| Formula | Symmetry | Case | lab value | Theory | Remark | Calculated VBM–CBM gap [eV] |
|---|---|---|---|---|---|---|
| monoclinic AlB₃N₂P₂ | Cm, No. 8 | nanosheet, layer number N = 1 | - | GW (G0W0 from PBEsol) | - | 3.24 |
| Ta4SeS11 | Pm | - | - | r2SCAN+rVV10 | doubtful: the gap is so narrow that the bands may be crossed or inverted | 0.12 |
| NiCu₂Al₂ | - | slab model of the (0001) surface, ~10 Å thick, indexed on the ordered crystal's axes, outermost Al replaced by Mn | - | HSE12s | - | 0.00 |
| monoclinic LaBS₃ | P2₁/m, No. 11 | - | LaBS3 (Pna21): band gap 3.18 eV | HISS | - | 2.67 |
| trigonal Ca₂SnTe₃ (112̄0) | P3̄m1, No. 164 | 13.4 Å thick film | - | DFT (PBEsol) | - | 1.07 |
| monoclinic In₂TeSe | Cm, No. 8 | nanosheet, 2 ML | - | HSE06+D3 | - | 1.72 |
| tetragonal V₃Mo₂Ru (110) | P4/mmm, No. 123 | 4.3 Å thick film | - | MS0 | - | 0.00 |
| Nb5Ru3 | P4/mmm | (110) surface, 11.2 Å film | - | hybrid DFT (HSE06) | - | 0.00 |
| orthorhombic Ca₃Cu₂O₅ | Immm, No. 71 | - | - | hybrid DFT (HSE06) | - | 0.00 |
| monoclinic Bi₂STeI₂ | Pm, No. 6 | nanosheet, 2 ML | - | TASK | - | 1.87 |
| tetragonal Nb₅Se₄ (101) | I4/m, No. 87 | 12.9 Å thick film | bulk Nb5Se4 (I4/m): band gap 0 eV (a metal, no gap) | hybrid DFT (HSE06) | - | 0.00 |
| orthorhombic MgCd₂Hg₂S₅ (100) | Imm2, No. 44 | 8.2 Å thick film | - | DFT (r2SCAN) | - | 1.56 |
| Mn2Al3Ga3 | C222 | - | - | DFT-LDA | - | 0.00 |
| monoclinic Pb₂HgO₂Cl₂ | C2/m, No. 12 | - | - | hybrid DFT (HSE06) | - | 3.20 |
| Pb5CdS6 | C2/m | (100) surface, 10.1 Å film | - | HISS+SOC | - | 1.55 |
| orthorhombic MoIr₂ (100) | Pnma, No. 62 | 4.8 Å thick film | - | hybrid DFT (HSE06) | - | 0.00 |
| tetragonal Y₃ScAg₂ (101) | P4/mmm, No. 123 | 13.6 Å thick film | - | HSEsol | - | 0.00 |
| tetragonal MoWB | P4/mbm, No. 127 | - | - | BEEF-vdW | - | 0.00 |
| tetragonal Al₂BP₂As (100) | I4̄m2, No. 119 | 3.6 Å thick film | - | HSEsol | - | 2.43 |
| trigonal K₂Hg₂AsSb | P3m1, No. 156 | - | - | hybrid DFT (HSE06) | - | 0.00 |
| tetragonal CaLa (110) | P4/nmm, No. 129 | 7.9 Å thick film | - | DFT (r2SCAN) | - | 0.00 |
| orthorhombic Ag₂SiSe₃ (100) | Cmc2₁, No. 36 | 12.0 Å thick film | - | DFT-LDA | - | 1.06 |
| tetragonal Ba₄SrZn₅ (110) | P4/mmm, No. 123 | 8.4 Å thick film | - | HSE12s | - | 0.00 |
| rhombohedral Al₂InGa₃PAs₅ | R3, No. 146 | - | - | r2SCANh | doubtful | 1.46 |
| BeZnS2 | Pna21 | - | - | DFT (PBEsol) | - | 3.43 |
| tetragonal DyRh₂Si₂ | I4/mmm, No. 139 | - | - | PBEsol+DMFT | 4f levels left out | 0.00 |
| stannite-type Cu₂CdSiTe₄ (100) | - | 15.2 Å thick film | - | hybrid DFT (HSE06) | - | 1.10 |
| tetragonal CrTiCN | P4mm, No. 99 | - | - | DFT (r2SCAN) | - | 0.00 |
| monoclinic MnBiS₂ | C2/m, No. 12 | - | - | hybrid DFT (HSE06) | - | 0.00 |
| monoclinic gallium sesquiselenide (Ga₂Se₃) | C2/m, No. 12 | - | Ga2Se3 (phase not stated): band gap 1.9 eV | HISS | - | 2.31 |
| monoclinic K₅AuCl₄ | C2/m, No. 12 | - | - | HSE12s+SOC | - | 3.65 |
| trigonal SrMgAg₂Ga₂ (101̄0) | P3̄m1, No. 164 | 11.6 Å thick film | - | AM05 | - | 0.00 |